{"compound": "monoclinic SrSiN2", "space_group": "P21/c", "method": "HSE06", "computed direct band gap [eV]": 4.19, "measured": "optical gap = 4.2 eV (roughly, at an unstated temperature)"}
{"compound": "rhombohedral PaNF", "space_group": "R-3m", "system": "neutral nitrogen vacancy defect, N-rich", "method": "r2SCAN", "ΔE_f [eV]": 4.65}
{"compound": "orthorhombic LiZn5Ti12O30", "space_group": "Amm2", "method": "r2SCAN", "incompressibility [GPa]": 174}
{"compound": "RhIr3Si2", "space_group": "P21/m", "system": "(111) surface", "method": "r2SCAN", "work function φ [eV]": 5.00}
{"compound": "rhombohedral Co4Ga3Ge(11-20) surface", "space_group": "R-3m", "system": "slab: large", "method": "RPBE", "ΔE_H (RPBE) [eV]": -0.13, "ΔE_Cl (RPBE) [eV]": -0.40, "difference in energy of adsorption (H minus Cl) at the GGA-RPBE level [eV]": 0.27}
{"compound": "trigonal Be4AlSi2C4N", "space_group": "P3m1", "system": "hydrogen at an interstitial site", "method": "r2SCAN, against HSE06's band edges", "defect donor level below the conduction band edge [eV]": 1.08, "acceptor energy level E_A measured from the top of the valence band [eV]": 1.05, "deepest defect level measured from the nearest band edge [eV]": 1.05, "ΔE_form(H_i, q = +1) at the VBM [eV]": 1.16}
{"compound": "thortveitite-type Lu2Si2O7", "method": "r2SCAN+rVV10", "ρ [g/cm3]": 6.25, "decomposition energy ΔE_d (compound minus competing phases) [meV atom⁻¹]": -20, "E_coh per atom [eV atom⁻¹]": 7.02, "measured": "density = 6.23 g/cm³ (thortveitite type, monoclinic)"}
{"compound": "triclinic V16N17", "space_group": "P1", "method": "r2SCAN", "ρ [g/cm3]": 6.10, "decomposition energy ΔE_d (compound minus competing phases) [meV atom⁻¹]": 57, "E_coh per atom [eV atom⁻¹]": 5.99, "density of states at the Fermi level [per eV per atom]": 0.16}